DFT results

HSE06 predicts that TaPt (Cmcm, orthorhombic) (-3% isotropic strain within the (010) plane) (remark: without LO-TO splitting) has a highest phonon wavenumber at q = 0 (without LO–TO splitting) of 212 1/cm. optPBE-vdW gives B2NAs (P-4m2, tetragonal) a cell volume per atom of 10 Å^3/atom. r²SCAN gives Pt5Ag (Cmmm, orthorhombic) a frequency of the lowest Γ-point optical mode (negative values denote imaginary frequencies) of 95.12 1/cm. revTPSS predicts that Ga2Sb2TeS3Se2 (P1, triclinic) (remark: doubtful: it includes the strain energy of another functional's geometry) has a ΔEf of -0.3 eV atom⁻¹. PBEsol gives CoNi2Mn (R-3m, rhombohedral) a K0 of 251 GPa. r²SCAN+D4 predicts that Mg2ZnO3 (C2/c, monoclinic) (remark: doubtful: it includes the strain energy of another functional's geometry) has a ΔEf of -2.6 eV atom⁻¹. PBEsol predicts that Sr3Sc2O6 (I4/mmm, tetragonal) ((001) plane strained biaxially by +2.4%, remaining dimensions unchanged) has a frequency of the lowest Γ-point optical mode (negative values denote imaginary frequencies) of 40.29 1/cm, a one-third of the trace of the high-frequency dielectric tensor of 4.056, a static refractive index n(0) averaged over directions of 2.014 and a birefringence (ne − no) of -0.011. SevenNet-0+D3(BJ) (machine-learned potential) gives In2AlP2As (Cm, monoclinic) (external pressure of 0.5 GPa) (remark: without LO-TO splitting) a highest phonon wavenumber at q = 0 (without LO–TO splitting) of 393 1/cm. HISS+SOC gives Pb3CdTe4 (Pmmm, orthorhombic) ((001) plane strained biaxially by +2%, remaining dimensions unchanged) (remark: doubtful: the gap is so narrow that the bands may be crossed or inverted) a calculated band-gap energy of 0.0 eV. r²SCAN predicts that Fr2WOCl5 (I4mm, tetragonal) (external pressure of 8 GPa) has a volumetric change of -24.68 %. TM predicts that Al3InSe4 (Pm-3m) (-0.8% uniaxial strain along [110]) has a calculated band-gap energy of 0.0 eV. optB88-vdW gives Mg3Cd3HfO8 (C2/m, monoclinic) a ΔEf of -2.3 eV atom⁻¹. PBEsol predicts that Cs2PbBr2ClI (I4mm, tetragonal) has a directionally averaged hole effective mass (harmonic mean) of 0.294 m_0 and a highest zone-center phonon frequency of the computed cell of 176.5 1/cm. r²SCAN gives Mg2Cd2ZnSe5 (I-4m2) (remark: without LO-TO splitting) a highest phonon wavenumber at q = 0 (without LO–TO splitting) of 328 1/cm. HSE06 predicts that famatinite Cu3SbS4 (I-42m) (remark: doubtful: it includes the strain energy of another functional's geometry) has a ΔEf of -0.3 eV atom⁻¹. Experiment gives Cu3SbS4 (I-42m) a formation enthalpy of -0.321 eV/atom (powder, 298 K, EMF). HSE12 predicts that Sr2SbCl (R-3m, rhombohedral) has an electron band mass of 0.31 m_0.